Ag5BiF8 (C2/m); r2SCAN; average volume per atom 16 A^3/atom
RbSr2O6At (R-3); PET-MAD-S 1.6 (machine-learned potential); Voigt–Reuss–Hill shear modulus 18.52 GPa; aggregate Young's modulus Y (VRH) 49.08 GPa; c11 96.33 GPa; c12 46.43 GPa; c13 18.91 GPa; c33 72.63 GPa
Mg2TeSe (P4/mmm); LDA; calculated band gap 0.6 eV
TiSi4C5 (P3m1); PET-OMat-S (machine-learned potential); average volume per atom 11 A^3/atom
Ru6Zn4SiGe (C2/m); SevenNet-l3i5 (machine-learned potential); Voigt–Reuss–Hill shear modulus 50.41 GPa; aggregate Young's modulus Y (VRH) 139.1 GPa; maximum phonon frequency at Γ (simulation cell) 282.5 cm-1; formation energy referenced to the Cmmm phases of Ru3Zn2Si and Ru3Zn2Ge 0.929 meV/atom; νH 0.380; polycrystalline longitudinal sound velocity 5.191 km/s
Hf3TaC4 (P4/mmm); PBEsol; density of electronic states g(E) within roughly 0.2 eV on either side of the Fermi level 0.193 states/eV per atom; Voigt–Reuss–Hill shear modulus 208.2 GPa; aggregate Young's modulus Y (VRH) 497.5 GPa; c11 537.5 GPa; c12 165.8 GPa; c13 110.0 GPa
Re2MoS5Te (P3m1); N12; density of electronic states g(E) within roughly 0.2 eV on either side of the Fermi level 0.581 states/eV per atom; spin polarization around the Fermi energy 11.22 %; maximum spin magnetic moment on a single atom 0.362 μ_B
8H-ZnS; PET-OMat-S (machine-learned potential); average volume per atom 20 A^3/atom; vs experiment: volume = 19.71 Å³/atom (8-layer polytype, diffraction)
TiNbMo3 (R3m); MACE-MPA-0 (machine-learned potential); Voigt–Reuss–Hill shear modulus 81.02 GPa; aggregate Young's modulus Y (VRH) 217.9 GPa; c11 333.9 GPa; c12 168.2 GPa; c13 192.5 GPa; c33 331.4 GPa
MoIr2Ga (P4/mmm); PET-OMat-S (machine-learned potential); ΔHf -0.4 eV atom⁻¹
La3P2 (C2/m); HSE12; average volume per atom 32 A^3/atom
PbZnCd2Se2Te2 (Cm); OFR2; average volume per atom 30 A^3/atom